Calculated properties

HSE06+D3 gives Ca3Cd2O4(OH)F (R-3m) a calculated direct band gap of 3.92 eV, a calculated band gap with SOC of 3.92 eV, a theoretical density of 4.92 g/cm³ and a formation energy with respect to competing phases of 41 meV per atom. r2SCAN gives Sc$_2$GeS$_4$ (Fd-3m) a calculated direct band gap of 1.11 eV. r²SCAN+rVV10 gives Y2Te3 (R-3m) a calculated direct band gap of 1.92 eV. HSE06 predicts that Li7YZr2N6 (P-31m) has a calculated direct band gap of 3.29 eV and a calculated band gap with SOC of 2.61 eV. HSE06+D3 predicts that K$_5$SbTe (P6$_3$/mmc) has a calculated direct band gap of 1.40 eV, a calculated band gap with SOC of 1.20 eV, a theoretical density of 2.57 g/cm³ and a formation energy with respect to competing phases of 47 meV per atom. HSE06 gives M'-type YTaO$_4$ a calculated direct band gap of 6.10 eV and a calculated band gap with SOC of 5.67 eV. Measurements on YTaO4 (P2/c) find an optical gap of 5.1 eV (at an unstated temperature, from absorption and luminescence, on a powder). Measurements on YTaO4 (C2/c) find a band gap of 5.0 eV (transmittance). HSE06 gives NaSr$_4$GdYAl(BO$_3$)$_6$ (P1) a calculated direct band gap of 6.75 eV. r²SCAN+rVV10 gives hafnium chloride (HfCl$_2$) (P6$_3$/mmc) a calculated direct band gap of 1.82 eV and a calculated band gap with SOC of 0.95 eV.